wolframite-type MgWO4 in P2/c / DFT (r2SCAN) / theoretical VBM–CBM gap 3.73 eV [observed: band gap 4.06 eV (wolframite, monoclinic)]
NbZr2LaO8 in I-4, tetragonal, neutral Li interstitial defect, 24-atom supercell, referenced to the pure elements / DFT (r2SCAN) / formation energy E_f 0.34 eV
Nb2Ta2CN(11-20) surface in P3m1, trigonal, 9.3 Å slab / r2SCAN+rVV10 / E_vac − EF 3.62 eV
Fe5Si in P4/mmm, tetragonal, Pb substitutional on Si, substituted fraction x = 1/4 / DFT (LDA) (remark: doubtful: it includes the strain energy of another functional's geometry) / ΔE_sub 4.44 eV
AlRu2LaO6(010) surface in Pmn2_1, orthorhombic, 11.1 Å slab / DFT-PBEsol / E_vac − EF 3.40 eV
Hf3S3Se2Te, two-dimensional structure / AM05 (remark: doubtful) / IP 5.54 eV
Pd6Cu2Ge in P-62m, neutral O interstitial, 27-atom cell, from the pure elements / DFT (r2SCAN) / formation energy E_f 0.05 eV
ordered CdS0.4Se0.6(100) surface in C2, monoclinic, 18.9 Å slab / DFT-PBEsol / E_vac − E_CBM 5.12 eV
ordered PtS0.5SeTe0.5 in Pm, monoclinic, neutral Se vacancy (site 4 of 4), 24-atom supercell, referenced to the pure elements / rVV10 / formation energy E_f 1.85 eV
ordered FeSi1.75Ge0.25 in Imm2, orthorhombic / optPBE-vdW / formation enthalpy -0.08 eV per atom
PdPt3(10-10) surface in P6_3/mmc, hexagonal, 9.4 Å slab / DFT-PBEsol / γ_surf 1.51 J/m^2
Hg2CdSTe2 in Cm, monoclinic, Mg substitutional on Cd, substituted fraction x = 1/6 / DFT (r2SCAN) / theoretical maximum gap around the Fermi energy 0.288 eV / theoretical E_gap (HOMO-LUMO) 0.288 eV
MnLaF5 in C2/c, monoclinic, Ca substitutional on La, substituted fraction x = 1/4 / r2SCAN+rVV10 (remark: not the ground state) / cell spin magnetic moment 19 Bohr magnetons / largest on-site spin moment 4.138 Bohr magnetons
NbS in P3m1, trigonal, Cu substitutional on Nb, substituted fraction x = 1/18 / DFT-PBEsol / mean density of states in a window of roughly ±0.4 eV centred on EF 0.545 states/eV per atom
tetragonal zircon BiVO4 in I41/amd, Ga substituting for V, 1 in 6 / hybrid DFT (HSE06) / theoretical maximum gap around the Fermi energy 3.110 eV / theoretical E_gap (HOMO-LUMO) 0.000 eV
Sn2Ge3C in Cm, monoclinic / DFT-PBEsol / V/N 21.9 Å³ per atom